Sn2S3Se [Ima2], substitutional phosphorus impurity at the selenium site, 1/4 substitution by DFT (PBEsol) => unit-cell parameter a 7.432 angstrom, b 10.53 angstrom, cell length c 7.270 angstrom, mean dopant-site bond length (CN = 3) 2.604 angstrom, change in average atomic volume -1.054 %
NiAl intermetallic [R-3m] by DFT (PBEsol) => unit-cell parameter a 2.701 angstrom, cell length c 11.58 angstrom
Pt3Se4Te2 [P3m1], S substituting for Se (site 1 of 4), 1 in 16 by PBE+D3(BJ) => unit-cell parameter a 3.867 angstrom, cell length c 14.55 angstrom, mean dopant-site bond length (CN = 3) 2.457 angstrom, change in average atomic volume -0.584 %
In2Al3As5 (indium aluminum arsenide) [Imm2], substitutional germanium impurity at the arsenic site (site 1 of 3), Ge doping level: 10% by DFT (PBEsol) => unit-cell parameter a 4.044 angstrom, b 20.75 angstrom, cell length c 5.935 angstrom, mean dopant-site bond length (CN = 4) 2.537 angstrom, change in average atomic volume 0.220 %
Zr2TiN3 (zirconium titanium nitride) [P-3m1], substitutional hafnium impurity at the zirconium site, 1/8 substitution by DFT (PBEsol) => unit-cell parameter a 3.146 angstrom, cell length c 7.659 angstrom, mean dopant-site bond length (CN = 6) 2.226 angstrom, change in average atomic volume -0.243 %
InGaTe2 (indium gallium telluride) [Pm], substitutional cadmium impurity at the indium site (site 1 of 3), Cd doping level: 16.7% by DFT (PBEsol) => unit-cell parameter a 7.295 angstrom, b 4.222 angstrom, cell length c 10.39 angstrom, mean dopant-site bond length (CN = 6) 2.987 angstrom, change in average atomic volume -0.681 %
γ-P3N5 [Imm2] by DFT (PBEsol) => unit-cell parameter a 2.618 angstrom, b 12.91 angstrom, cell length c 4.410 angstrom; vs measured: a = 2.613 Å (powder XRD, on the paper's own axes)
HfWC (hafnium tungsten carbide) [P3m1] by DFT (r2SCAN) => unit-cell parameter a 3.111 angstrom, cell length c 5.002 angstrom
covellite CuS [P63/mmc] by DFT (PBEsol) => unit-cell parameter a 3.743 angstrom, cell length c 16.19 angstrom; vs measured: a = 3.794, c = 16.341 Å (covellite, single crystal, single-crystal XRD)
PbSiGe2 [R3m], substitutional bismuth impurity at the lead site, 1/7 substitution by DFT (PBEsol) => unit-cell parameter a 4.171 angstrom, mean dopant-site bond length (CN = 4) 2.725 angstrom, change in average atomic volume 0.776 %
In3Ga4AlP8 (indium gallium aluminum phosphide) [Pm] by DFT (PBE) => unit-cell parameter a 6.964 angstrom, b 4.008 angstrom, cell length c 13.29 angstrom
HfZrS3Se [P3m1], substitutional chlorine impurity at the sulfur site (site 3 of 3), 1/12 substitution by r²SCAN+D3(BJ) => unit-cell parameter a 3.658 angstrom, cell length c 11.94 angstrom, mean dopant-site bond length (CN = 3) 2.673 angstrom, change in average atomic volume -0.318 %
SnSi7 (tin silicide) [R3] by DFT (PBE) => unit-cell parameter a 9.740 angstrom, cell length c 5.806 angstrom
Cd2ZnTe3 (cadmium zinc telluride) [C2] by DFT (PBEsol) => unit-cell parameter a 14.14 angstrom, b 6.346 angstrom, cell length c 8.983 angstrom, density 5.836 g/cc, nearest-neighbor distance averaged over all atoms 2.704 angstrom, lattice parameter β (conventional cell) 108.1 degrees
BeF2 (beryllium fluoride) [P6_222] by DFT (PBEsol) => unit-cell parameter a 4.891 angstrom, cell length c 5.355 angstrom; vs measured: a = 4.9, c = 5.38 Å (diffraction)
Ba2HfO4 (barium hafnium oxide) [I4/mmm] by DFT (PBE) => unit-cell parameter a 4.187 angstrom, cell length c 13.51 angstrom, density 7.252 g/cc, nearest-neighbor distance averaged over all atoms 2.257 angstrom, min. internuclear distance 2.094 angstrom
3C-SiC by DFT (PBEsol) => unit-cell parameter a 4.364 angstrom, density 3.204 g/cc, nearest-neighbor distance averaged over all atoms 1.890 angstrom, mean separation ⟨d⟩ between carbon and its 4 closest neighbors 1.890 angstrom; vs measured: a = 4.36 Å (3C, 300 K), density 3.16 g/cm³ (β)
gamma-PtBi2, substitutional germanium impurity at the bismuth site (site 2 of 3), 1/18 substitution by DFT (PBEsol) => unit-cell parameter a 6.553 angstrom, cell length c 6.125 angstrom, mean dopant-site bond length (CN = 3) 2.528 angstrom, change in average atomic volume -0.710 %
beta-tridymite SiO2 [P63/mmc] by DFT (PBE) => unit-cell parameter a 5.306 angstrom, cell length c 8.660 angstrom, density 1.890 g/cc, nearest-neighbor distance averaged over all atoms 1.624 angstrom, mean separation ⟨d⟩ between silicon and its 4 closest neighbors 1.624 angstrom; vs measured: a = 5.03, c = 8.22 Å (high tridymite, above 200 C), density 2.2 g/cm³ (high tridymite, given as specific gravity)
orthorhombic Cu2GeSe3 [Imm2] by DFT (PBE) => unit-cell parameter a 4.045 angstrom, b 11.87 angstrom, cell length c 5.590 angstrom, density 5.404 g/cc, nearest-neighbor distance averaged over all atoms 2.418 angstrom, min. internuclear distance 2.411 angstrom; vs measured: a = 5.589, c = 5.485 Å (298 K, on the paper's own axes), density 5.57 g/cm³
RbSrCl3 [P4/mbm] by DFT (r2SCAN) => unit-cell parameter a 7.714 angstrom, cell length c 5.714 angstrom, density 2.730 g/cc, nearest-neighbor distance averaged over all atoms 2.969 angstrom, mean separation ⟨d⟩ between rubidium and its 8 closest neighbors 3.635 angstrom
W3GaN (tungsten gallium nitride) [Pm-3m] by DFT (PBEsol) => unit-cell parameter a 4.084 angstrom
MoVS3Se [P3m1], substitutional scandium impurity at the vanadium site, 1/4 substitution by PBE+D3(BJ) => unit-cell parameter a 3.209 angstrom, cell length c 12.09 angstrom, mean dopant-site bond length (CN = 6) 2.534 angstrom, change in average atomic volume 2.342 %
Sn3GeSi2N8 [Pm] by DFT (PBEsol) => unit-cell parameter a 8.234 angstrom, b 3.176 angstrom, cell length c 8.263 angstrom, density 5.271 g/cc, nearest-neighbor distance averaged over all atoms 1.843 angstrom, lattice parameter β (conventional cell) 119.5 degrees